DFT results

NiAs-type PdBi (using the PdTe cell parameters) was studied in PET-OMat-S (machine-learned potential) (remark: without LO-TO splitting), where its highest zone-center phonon equals 179 cm⁻¹.
ordered Hg₀.₁₂₅Mg₀.₈₇₅S₀.₇₅Te₀.₂₅ (P3m1, no. 156) was studied in SevenNet-0 (machine-learned potential), where its formation energy equals -1.1 eV per atom.
NbMoCo₆ (P-6m2, no. 187) was studied in DFT (PBE), where its density of states within about 0.2 eV of the Fermi level equals 0.804 states/eV per atom, its spin polarisation near the Fermi level equals 2.44 % and its largest spin moment on one atom equals 0.471 μB.
B20 PtAl (P213) was studied in r2SCAN meta-GGA, where its volume equals 15 Å³ per atom.
Ca₂TiVO₆ (P4/mmm, no. 123) was studied in r2SCAN meta-GGA (remark: doubtful), where its magnetic moment equals 0.1 μB per atom.
Pd2Ni2GeSi3 (Pm) (+0.5% biaxial strain in the (001) plane) was studied in DFT (PBEsol), where its volume equals 14 Å³ per atom.
cubic double perovskite Ba₂FeMoO₆ was studied in r2SCAN meta-GGA, where its volume equals 13 Å³ per atom. Measurements on it find a volume of 13.13 Å³/atom (diffraction).
CdSnO₃ (R32, no. 155) was studied in SevenNet-l3i5+D3(BJ) (machine-learned potential), where its shear modulus (Hill average) equals 44.04 GPa, its Young's modulus (Hill average) equals 120.0 GPa, its elastic constant C11 equals 224.5 GPa, its elastic constant C12 equals 143.1 GPa, its elastic constant C13 equals 98.26 GPa and its elastic constant C33 equals 193.5 GPa.
NaCdSb (Pnma, no. 62) was studied in DFT (PBEsol) (remark: doubtful: the gap is so narrow that the bands may be crossed or inverted), where its calculated smallest direct gap equals 0.029 eV.
ordered Mg₀.₄Zn₀.₆O (Imm2, no. 44) was studied in SevenNet-l3i5 (machine-learned potential), where its formation energy equals -1.9 eV per atom.
PbSi₃CGe₃ (Pmm2, no. 25) (-1% equibiaxial strain in (100)) was studied in DFT (PBEsol), where its lattice constant a equals 3.636 Å, its lattice constant b equals 7.905 Å, its lattice constant c equals 5.343 Å, its density equals 5.637 g/cm³, its mean distance to the nearest neighbour equals 2.209 Å and its shortest distance from C to its first shell of neighbours equals 1.930 Å.
beta-Si₃N₄ (P6₃/m, no. 176) (P63/m before relaxation) was studied in non-SCC DFTB (tight binding), where its bulk modulus equals 315 GPa. Experiment gives it a bulk modulus of 259 GPa (single crystal, from elastic constants measured by Brillouin scattering).